PET-OMat-S (machine-learned potential) gives LaAg4Al2 (No. 139) an average volume per atom of 19.7 A^3/atom.
r²SCAN gives Zr2TiCu2In3 (No. 38) an average volume per atom of 18.8 A^3/atom.
GFN1-xTB (tight binding) predicts that β-Ga2O3 (C2/m) (+1.5% biaxial strain in the (010) plane) has an average volume per atom of 11.4 A^3/atom. In the lab, unstrained Ga2O3 (C2/m) shows a volume of 10.44 Å³/atom (273 K, diffraction).
LDA predicts that PdSn2 (No. 225) has an average volume per atom of 21.8 A^3/atom. Experiment gives PdSn2 (I41/acd) a volume of 21.37 Å³/atom (diffraction).
GGA-PBEsol predicts that Ti6InBi (No. 200) has an average volume per atom of 17.7 A^3/atom.
rMS-RPBEl gives B3As2Sb (No. 119) an average volume per atom of 15.4 A^3/atom.
r²SCAN predicts that Ga2AlB2Sb5 (No. 160) has an average volume per atom of 24.6 A^3/atom.
r2SCAN+SOC gives Hf3NbAl2C2 (No. 156) an average volume per atom of 15.9 A^3/atom.
r2SCAN+SOC predicts that W2TiSi2C5 (No. 156) has an average volume per atom of 11.9 A^3/atom.
LDA gives B2NP (No. 156) (+3% biaxial strain in the (10-10) plane) an average volume per atom of 9.0 A^3/atom.
GGA-PBEsol predicts that Ca4Pt2FeNiN2 (I4/mmm) (-1.6% biaxial strain in the (001) plane) has an average volume per atom of 16.4 A^3/atom.
vdW-DF3-opt1 gives TiNbGa6 (No. 123) an average volume per atom of 15.4 A^3/atom.
r2SCAN+SOC gives Y2GaAg (No. 225) an average volume per atom of 23.4 A^3/atom.
GGA-PBEsol gives Ta4Mn (No. 87) an average volume per atom of 16.2 A^3/atom.
LDA predicts that Nb4CN3 (Amm2) has an average volume per atom of 10.6 A^3/atom.
r2SCAN+D3(BJ) predicts that triiodoborane (BI3) (No. 176) has an average volume per atom of 39.1 A^3/atom. In the lab, it shows a volume of 38.48 Å³/atom (diffraction).